DFT results

| Compound | Space group | System | Method | Remark | Result | measured |
|---|---|---|---|---|---|---|
| hexagonal La2O3 | P-3m1 | -1.5% uniaxial strain along [11-20] | r2SCAN | without LO-TO splitting | highest Γ-point phonon frequency 443 cm⁻¹ | unstrained La2O3 (P-3m1): highest zone-centre phonon 408 cm⁻¹ (single crystal, Raman spectroscopy) |
| monoclinic magnesium metavanadate | #12 | ε_biax = -0.8% in the (001) plane | PET-MAD-S 1.6+D3(BJ) (machine-learned potential) | - | energy relative to the unstrained structure 0.430 meV atom⁻¹; average of the two in-plane principal stresses (tension taken as positive) -0.598 GPa | - |
| InGeCrF6 | P3 | +1.5% uniaxial strain along [11-20], other dimensions held | rVV10 | without LO-TO splitting | highest Γ-point phonon frequency 532 cm⁻¹ | - |
| orthorhombic La₂OTe₂ | #72 | constrained to the La₂OSe₂ lattice | HSE06 | - | avg. NN distance r_NN 2.621 angstrom; average distance from the Te site to its 7 nearest neighbors 3.181 angstrom | - |